DFT results

crystal & symmetry & system & functional & remark & result & experimental value \\
\hline
diopside (CaMgSi2O6) & C2/c & - & r2SCAN meta-GGA & - & highest lattice vibrational frequency 1154 cm⁻¹; highest zone-center longitudinal optical phonon frequency 1136 cm⁻¹; arithmetic mean of the phonon frequencies 480 cm⁻¹; equivalent Debye temperature for the first phonon frequency moment 922 K; largest phonon band gap 151 cm⁻¹; ZPE 89.4 meV/atom & Debye temperature 668 K (single crystal, from elastic constants, mean sound speed from measured single-crystal elastic constants) \\
BiCoO(PO$_{4}$) & #14 & temp. 300 K & r²SCAN+U & - & a-axis lattice thermal conductivity 2.4 W/mK; b-axis lattice thermal conductivity 2.1 W/mK; lattice thermal conductivity along the c axis 2.5 W/mK & - \\
InAsS$_{4}$ & #82 & conduction electrons & HSE06 + SOC & - & (PF/τ)_max (600 K, abs(S) ≥ 100 μV/K) 9.7 ×10¹⁰ W/(m K² s) & - \\
Cr$_{4}$SiSe$_{8}$ & #216 & - & r2SCAN meta-GGA & - & rms atomic displacement of chromium per Cartesian direction at 298 K 0.089 Å; rms atomic displacement of silicon per Cartesian direction at 298 K 0.083 Å; rms atomic displacement of selenium per Cartesian direction at 298 K 0.089 Å & - \\
Gd$_{3}$Y$_{13}$O$_{24}$ & #5 & - & r²SCAN and HSE06 & - & elastic tensor component C$_{46}$ -0.1 GPa & - \\
monoclinic Ga$_{2}$S$_{3}$ & - & - & r2SCAN meta-GGA & - & average phonon frequency of the Ga atoms 180 cm⁻¹; average phonon frequency of the S atoms 262 cm⁻¹ & - \\
MnCoSb & Fm-3m & - & r2SCAN meta-GGA & - & average self-force constant of Mn 114 N/m; average self-force constant of Co 169 N/m; average self-force constant of Sb 160 N/m & - \\
Rb$_{2}$Na$_{4}$Co$_{2}$O$_{5}$ & #136 & - & r²SCAN+U and HSE06 & - & ε$_{inf}$ 3.10; vibrational part of the static dielectric constant 9.20; refractive index 1.76; birefringence 0.016; below-gap reflectance 0.076; electronic polarizability α$_{e}$ 20.7 Å³ per formula unit & - \\
CeHf3O8 & P1 & - & r2SCAN meta-GGA & - & thermal expansion coefficient along the a axis at room temperature 6.3 ppm/°C; linear thermal expansion coefficient α$_{b}$ at room temperature 7.3 ppm/°C; c-axis CTE at room temperature 8.9 ppm/°C & - \\
Mg3Ni5O8 & R-3m & at 300 K & r²SCAN+U & - & force from third-order IFCs as % of that from second-order IFCs at classical thermal displacements 16; four-phonon scattering as a percentage of all scattering of heat-carrying phonons 4 & - \\
BaSr2CuF8 & P-1 & - & r2SCAN meta-GGA & - & rms atomic displacement of barium per Cartesian direction at 0 K 0.038 Å; rms atomic displacement of strontium per Cartesian direction at 0 K 0.042 Å; rms atomic displacement of copper per Cartesian direction at 0 K 0.047 Å; rms atomic displacement of fluorine per Cartesian direction at 0 K 0.068 Å & - \\
BaAu & #62 & - & PBEsol + SOC & - & electron–phonon coupling constant λ 0.30; share of the total EPC constant due to the three lowest-frequency phonon branches 20 %; superconducting T$_{c}$ 0.00 K; T$_{c}$ (anisotropic) 0.00 K; phonon-enhanced Sommerfeld coefficient 3.7 mJ/(K² mol of formula units); spin-summed density of states at the Fermi energy 0.60 per eV per atom & - \\
AlVO$_{3}$ & #2 & - & r²SCAN+U & - & highest lattice vibrational frequency 799 cm⁻¹; highest zone-center longitudinal optical phonon frequency 786 cm⁻¹; arithmetic mean of the phonon frequencies 436 cm⁻¹; equivalent Debye temperature for the first phonon frequency moment 837 K; largest phonon band gap 0 cm⁻¹; ZPE 81.1 meV/atom & - \\
Ti$_{3}$Se$_{2}$ & #139 & - & r²SCAN+rVV10 & - & closest Ti–Se contact distance 2.58 Å & - \\
AgGaGeSe$_{4}$ & #82 & - & r²SCAN+rVV10 and r²SCAN & - & strongest IR peak position 241 cm⁻¹; intensity of the strongest infrared line 447 km/mol; total infrared intensity 1147 km/mol; highest longitudinal-optic (LO) polar mode frequency 292 cm⁻¹ & - \\
EuIr$_{2}$P$_{2}$ & #154 & temp. 600 K & r2SCAN meta-GGA & - & phonon frequency below which 50% of the heat is carried for a grain size of 100 nm 55 cm⁻¹; phonon frequency below which 90% of the heat is carried for a grain size of 100 nm 112 cm⁻¹ & - \\
Sr4OF6 & P42/nmc & - & r2SCAN meta-GGA & - & average self-force constant of Sr 137 N/m; average self-force constant of O 128 N/m; average self-force constant of F 70 N/m & - \\
Bi$_{2}$TeI & #166 & - & HSE06 + SOC & - & undoped Seebeck coefficient at room temperature in the density-of-states scattering model -66 μV K⁻¹; undoped Seebeck coefficient at 600 K in the density-of-states scattering model -34 μV K⁻¹; undoped Seebeck coefficient at 900 K in the density-of-states scattering model -12 μV K⁻¹ & - \\
TlTmTe$_{2}$ & #166 & - & r²SCAN and r²SCAN+rVV10 & - & highest longitudinal-optic (LO) polar mode frequency 161 cm⁻¹ & - \\
Ca5Zr3F22 & P21212 & - & HSE06 hybrid DFT & - & ε$_{inf}$ 2.37; refractive index 1.54; birefringence 0.029; below-gap reflectance 0.045; electronic polarizability α$_{e}$ 27.3 Å³ per formula unit & - \\
Ba$_{3}$SbBO$_{3}$ & #194 & conduction electrons & HSE06 + SOC & - & Seebeck coefficient at 600 K and a carrier concentration of 1e+18 cm⁻³ -730 μV K⁻¹; Seebeck coefficient at 600 K and a carrier concentration of 1e+19 cm⁻³ -532 μV K⁻¹; Seebeck coefficient at 600 K and a carrier concentration of 1e+20 cm⁻³ -336 μV K⁻¹; Seebeck coefficient at 600 K and a carrier concentration of 1e+21 cm⁻³ -153 μV K⁻¹ & - \\
BaSr2CaTe4 & P2/m & at 300 K & r²SCAN+rVV10 & - & frequency at 50% cumulative lattice thermal conductivity 44 cm⁻¹; frequency at 90% cumulative lattice thermal conductivity 88 cm⁻¹ & - \\
CdAs$_{2}$O$_{6}$ & #162 & - & r2SCAN meta-GGA & - & energy above the ground-state hull 0.0 meV/atom; cohesive energy (E$_{coh}$) 4.06 eV per atom; volumetric mass density 5.97 g/cm^3 & - \\
BeZnGe$_{2}$As$_{4}$ & #82 & - & HSE06 + SOC & - & intrinsic thermopower at 600 K -191 μV K⁻¹; intrinsic thermopower at 900 K -91 μV K⁻¹ & - \\
FeAlTeO$_{6}$ & #163 & temp. 600 K & r²SCAN+U & - & frequency at 50% cumulative lattice thermal conductivity 99 cm⁻¹; frequency at 90% cumulative lattice thermal conductivity 312 cm⁻¹ & - \\
Sb2F7 & P21/m & - & r²SCAN+rVV10 & - & lattice vibrational free energy at 50 K 48 meV/atom; lattice vibrational free energy at 100 K 45 meV/atom; lattice vibrational free energy at 200 K 29 meV/atom; lattice vibrational free energy at 298 K 4 meV/atom; lattice vibrational free energy at 600 K -111 meV/atom; lattice vibrational free energy at 1000 K -322 meV/atom & - \\
NiSi(BO$_{3}$)$_{2}$ & #148 & temp. 300 K & r²SCAN+U & - & median MFP of heat-carrying phonons 57 nm; median group velocity of heat-carrying phonons 5.3 km/s; median lifetime of heat-carrying phonons 9.7 ps & - \\
HfCuSi$_{2}$ & #129 & - & r2SCAN meta-GGA & - & electron–phonon coupling constant λ 0.38; share of the total EPC constant due to the three lowest-frequency phonon branches 19 %; superconducting T$_{c}$ 0.24 K; T$_{c}$ (anisotropic) 0.27 K; T$_{c}$^McMillan 0.29 K; Tc (Allen-Dynes) 0.29 K & - \\
Ca2 Cr1 O6 Ru1 & P21/c & - & r²SCAN+U & without LO-TO splitting & ω$_{max}$(Γ) 743 cm⁻¹ & - \\
BaSr$_{2}$As$_{2}$ & #164 & - & r²SCAN+rVV10 & - & enthalpy of formation -1.35 eV per atom & - \\
VTe$_{2}$ & #12 & - & r²SCAN+rVV10 & - & thermal expansion coefficient along the a axis at room temperature 59.0 ppm/°C; linear thermal expansion coefficient α$_{b}$ at room temperature -11.4 ppm/°C; c-axis CTE at room temperature -0.5 ppm/°C & - \\
WN$_{2}$ & #181 & - & r2SCAN meta-GGA & - & strongest IR peak position 708 cm⁻¹; intensity of the strongest infrared line 13887 km/mol; total infrared intensity 22531 km/mol; highest longitudinal-optic (LO) polar mode frequency 1079 cm⁻¹ & - \\